| crystal | symmetry | case | measured | functional | remark | result |
|---|---|---|---|---|---|---|
| trigonal AlIn5As6 | P3m1, #156 | - | - | DFT (LDA) | - | lattice parameter a 4.209 Å; unit-cell parameter c 20.64 Å |
| rhombohedral ordered Cd0.5Zn0.5O | R3m, #160 | (11-20) surface, 3.4 Å film | - | DFT (PBE) | - | calculated energy band gap 1.57 eV |
| trigonal PbSiGe2 | P3m1, #156 | (11-20) surface, 6.3 Å film | - | DFT (PBEsol) | - | ⟨dNN⟩ 2.498 Å; separation of the film's two opposite outermost atomic planes 4.916 Å; separation of the closest pair of atoms 2.381 Å |
| galena (PbS) | Fm-3m, #225 | neutral missing Pb atom (v_Pb), 32-atom cell | undoped PbS (Fm-3m): band gap 0.41 eV (powder, diffuse reflectance) | DFT (LDA) | - | calculated maximum gap around the Fermi energy 0.370 eV; calculated HOMO-LUMO gap 0.000 eV |
| GaTe | R3m | - | GaTe (C2/m): volume 29.94 Å³/atom (diffraction) | optB88-vdW | - | volume 31.9 Å3/atom |
| orthorhombic Ta2O5 | Cmmm, #65 | (010) surface, 19.5 Å film | - | PBE0@PBE | - | ionisation energy 7.21 eV |
| AlZr2C MAX phase | - | S on the C site (S_C), 1 in 8 | - | DFT (PBEsol) | - | ΔE_sub -1.02 eV |
| hexagonal BN | P-6m2, #187 | 2D sheet, 2 layers | BN (cubic, F-43m): electron affinity -0.3 eV | DFT (PBEsol) | doubtful | EA 1.57 eV |
| monoclinic Ti3SrBa2O9 | Pm, #6 | Fe on the Ti site (Fe_Ti) (site 1 of 2), 1 in 6 | - | DFT (PBE) | - | ΔE_sub 6.34 eV |
| tetragonal SnAuCu | I4/mmm, #139 | neutral missing Au atom (v_Au), 30-atom cell, from the pure elements | - | DFT (r2SCAN) | doubtful: it includes the strain energy of another functional's geometry | ΔEf 0.76 eV |
| tetragonal In3As2Sb | I-4m2, #119 | (100) surface, 4.4 Å film | - | DFT (PBEsol) | - | ionisation energy 4.87 eV |
| Cs2NiO2 | I4/mmm | (110) surface, 9.2 Å film | - | PBE+U | doubtful: it includes the strain energy of another functional's geometry | surface energy σ 0.17 J m⁻² |